r2SCAN meta-GGA gives Hf2MoO6 (space group P-1) a largest spin moment on one atom of 1.743 μB.
rVV10 gives a neutral H monovacancy in trigonal SrH₂S₂ (space group P-3m1) (simulation box of 45 atoms) (remark: doubtful: differences from other cells or methods may come from unequal k-meshes, smearings or other settings) a largest spin moment on one atom of 0.688 μB.
r2SCAN meta-GGA gives rhombohedral mercury manganese fluoride HgMnF₆ (space group R-3) a largest spin moment on one atom of 2.575 μB.
HSE06 hybrid DFT gives the (100) surface of TbAgTe2 (space group P-421m) (6.9 Å film) (remark: not the ground state) a largest spin moment on one atom of 5.929 μB.
When Ba2LaRuO6 (P-1) is measured, the ordered moment is 1.96 μB (powder, for Ru, neutron diffraction). DFT-LDA predicts that triclinic barium lanthanum ruthenium oxide Ba₂LaRuO₆ (space group P-1) (remark: not the ground state; doubtful: the moment doesn't fit the electron count, so bands are partly filled on this k-mesh) has a largest spin moment on one atom of 1.855 μB.
HSE06 hybrid DFT predicts that tetragonal Cs₂IrCl₄Br₂ (space group I4/mmm) has a largest spin moment on one atom of 0.716 μB.
HSE06 hybrid DFT predicts that cubic barium strontium manganese sulfide Ba₂SrMnS₆ (space group Fm-3m) has a largest spin moment on one atom of 3.051 μB.
DFT (PBEsol) gives a LiTiSi₂O₆ clinopyroxene(110) slab (space group C2/c) (12.6-Å-thick slab) a largest spin moment on one atom of 0.749 μB.
DFT (PBEsol) predicts that Mo on the P site (site 2 of 2) in monoclinic CaP₂N₄ (space group Cc) (on 1 of 8 sublattice sites) (remark: doubtful: two programs disagree under PBEsol) has a largest spin moment on one atom of 0.419 μB.
r2SCAN meta-GGA gives orthorhombic strontium titanium cobalt oxide Sr₄TiCoO₈ (space group Cmmm) a largest spin moment on one atom of 0.831 μB.
HSE06 hybrid DFT predicts that tetragonal strontium actinium iron oxide SrAcFeO₄ (space group I4mm) has a largest spin moment on one atom of 4.113 μB.
Experimentally, Cr2O3 (R-3c) has an ordered moment of 2.8 μB (for Cr, 4.2 K). LDA+U gives orthorhombic chromium oxide Cr₂O₃ (space group Immm) (remark: not the ground state) a largest spin moment on one atom of 2.835 μB.
SOGGA predicts that CsCr5S8 (space group C2/m) (remark: not the ground state) has a largest spin moment on one atom of 2.928 μB.
r2SCAN+rVV10 gives In substituting for W in a sheet of WMoSSe3 (1 in 6) a largest spin moment on one atom of 0.469 μB.
r2SCAN+rVV10 gives a neutral H interstitial in RbMgIrCl6 (space group P312) (27-atom cell) (remark: doubtful: the result may have an error that comes from the set-up or the analysis) a largest spin moment on one atom of 0.319 μB.
r2SCAN-L predicts that cubic strontium lanthanum cobalt hydride SrLaCoH₆ (space group F-43m) (remark: doubtful) has a largest spin moment on one atom of 1.199 μB.
HSE06 hybrid DFT predicts that a (10-10) thin film of gadolinium palladium antimonide GdPdSb (~8 Å thick) has a largest spin moment on one atom of 7.108 μB.
optPBE-vdW predicts that a monoclinic lanthanum nickel titanium oxide La₂NiTiO₆(010) slab (space group P2₁/c) (8.3-Å-thick slab) has a largest spin moment on one atom of 1.523 μB.
HSE06 hybrid DFT predicts that a monoclinic copper manganese bismuth selenide CuMnBiSe₃(010) slab (space group P2₁/m) (3.9-Å-thick slab) (remark: not the ground state) has a largest spin moment on one atom of 4.516 μB.
PBEsol+U predicts that a rhombohedral potassium gadolinium sulfide KGdS₂(11-20) slab (space group R-3m) (8.1-Å-thick slab) has a largest spin moment on one atom of 6.884 μB.
r2SCAN meta-GGA gives a monoclinic sodium ruthenium bismuth oxide NaRuBi₂O₆(001) slab (space group P2₁/c) (16.0-Å-thick slab) (remark: not the ground state) a largest spin moment on one atom of 1.715 μB.
r2SCAN meta-GGA gives a neutral Cu monovacancy in tetragonal Cs₅CuO₂Te (space group P4/mmm) (simulation box of 36 atoms) a largest spin moment on one atom of 0.131 μB.
r2SCAN meta-GGA gives a neutral Ru monovacancy in a sheet of silver ruthenium bromide Ag₂RuBr₆ (simulation box of 36 atoms) a largest spin moment on one atom of 1.183 μB.
HSE03 gives monoclinic barium vanadium sulfide Ba₂VS₄ (space group P2₁/m) a largest spin moment on one atom of 0.939 μB.